DFT results

According to DFT (r2SCAN), the (110) Fe2NiGa surface (F-43m) (thickness t = 8.0 Å) has a work function φ of 4.8 eV. According to DFT-LDA, Mg5IrPd4 (P4/mmm) has a DOS within ~0.2 eV of E_F of 0.296 states/eV per atom. Experimentally, SiSe2 (Ibam) has a volume of 28.28 Å³/atom (diffraction). According to rev-vdW-DF2, orthorhombic SiSe2 (Ibam) has an average volume per atom of 28 Å3/atom. At the DFT (r2SCAN) level, Fe2Pd6Cu (Fmmm) shows a polycrystalline P-wave velocity of 4.859 km s⁻¹, a transverse acoustic velocity v_T in polycrystalline form of 2.296 km s⁻¹ and a Debye characteristic temperature from elastic data of 318.3 K. At the GLLB-SC level, the (010) Al2GaP2As surface (Imm2) (thickness t = 5.9 Å) shows a computed min. direct gap of 1.515 eV. At the DFT (r2SCAN) level, the (110) Ni2AgCu5 surface (Pmm2) (thickness t = 6.2 Å) shows a γ_surf of 1.5 J/m2. At the DFT (PBEsol) level, the (11-20) surface of PbCd2STe2 (P3m1) (4.7 Å film) shows a computed min. direct gap of 2.233 eV. According to optB88-vdW, Se-site P (site 2 of 2) in Zr3S3Se2Te (P3m1) (25% P-doped) has a DOS within ~0.4 eV of E_F of 0.226 states/eV per atom.